DFT results

[r²SCAN] FeB-type thorium monosilicide: cell volume per atom = 24.4 Å³ per atom; vs expt.: volume 24.08 Å³/atom (diffraction)
[GGA-PBEsol] AlB2-type yttrium diboride (P6/mmm), -3% uniaxial strain parallel to [11-20]: calculated band gap = 0.00 eV; vs expt.: unstrained YB2 (P6/mmm): band gap 0 eV (metallic, no gap)
[HSE] K2As2SnS6 (P-3): calculated band gap = 1.76 eV; vs expt.: band gap 1.89 eV (powder, diffuse reflectance)
[GGA-PBEsol] ordered In0.5Ga0.5Bi (P-4m2) (remark: doubtful): density of electronic states g(E) within roughly 0.2 eV on either side of the Fermi level = 0.104 states/eV per atom
[GGA-PBE] SnPb3Te4 (Cmmm): cell volume per atom = 34.8 Å³ per atom
[GGA-PBE] CdPbS2 (P3m1), at 1 GPa: cell volume per atom = 30.0 Å³ per atom
[GGA-PBEsol] PdLiPt3 (P2/m): formation energy per atom = -0.30 eV atom⁻¹
[LDA] Pb5C4Ge (R3m): formation energy per atom = 1.39 eV atom⁻¹
[GGA-PBE] cubic BTO (Pm-3m): cell volume per atom = 13.1 Å³ per atom; vs expt.: volume 13.61 Å³/atom (diffraction)
[GGA-PBEsol] SnO2 (C2221): cell volume per atom = 22.5 Å³ per atom; vs expt.: SnO2 (P42/mnm): volume 11.92 Å³/atom (diffraction)
[GGA-PBE] SnGe6SeTe6 (Cm): directionally averaged hole effective mass (harmonic mean) = 0.247 m_e
[PET-OMat-S (machine-learned potential)] SrTiO3 (Amm2): cell volume per atom = 12.4 Å³ per atom; vs expt.: SrTiO3 (Pm-3m): volume 11.91 Å³/atom (diffraction)
[PBE0@PBE] Ge3Si3N8 (C2), -1% biaxial strain in the (010) plane: calculated minimum direct band gap = 5.411 eV
[rSCAN] Li2AuGe (F-43m), +1.6% uniaxial strain along [001]: density of electronic states g(E) within roughly 0.2 eV on either side of the Fermi level = 0.248 states/eV per atom, average vF = 9.995 10⁵ m/s
[LDA+SOC] Ge2Ga2Se5 (P-3m1): density of electronic states g(E) within roughly 0.2 eV on either side of the Fermi level = 0.203 states/eV per atom
[LDA] 8H-zinc sulphide, ε = +4.5% along [0001], all other strain components zero: strain energy per atom = 17.23 meV atom⁻¹, applied uniaxial stress (σ > 0 for tension) = 6.307 GPa
[r²SCAN+SOC] C15 V2Hf: cell volume per atom = 16.1 Å³ per atom; vs expt.: volume 16.80 Å³/atom (diffraction)
[vdW-DF-cx] Sb2Se2Te (R3m), using the Ga2Se2Te cell parameters: density of electronic states g(E) within roughly 0.2 eV on either side of the Fermi level = 0.191 states/eV per atom
[GGA-PBEsol] Pb2HfNbO6 (P4/mmm), -0.75% biaxial strain in the (001) plane: out-of-plane strain normal to (001) = 0.485 %
[PBE+D3] ordered KCl0.75Br0.25 (R-3m): formation energy per atom = -2.12 eV atom⁻¹
[r²SCAN] TiSSe, sheet: density of electronic states g(E) within roughly 0.2 eV on either side of the Fermi level = 0.199 states/eV per atom
[GGA-PBE] Ga2NiCo8Sm (I4_1/amd): formation energy per atom = -0.14 eV atom⁻¹
[SevenNet-l3i5+D3(BJ) (machine-learned potential)] ordered InSe0.5S0.5 (P-6m2), biaxially strained by -0.8% in the (0001) plane: cell volume per atom = 27.8 Å³ per atom
[GGA-PBEsol] ordered Ga0.75Al0.25P (P3m1), +2% uniaxial strain parallel to [0001] (remark: without LO-TO splitting): highest phonon wavenumber at q = 0 (without LO–TO splitting) = 431 cm^-1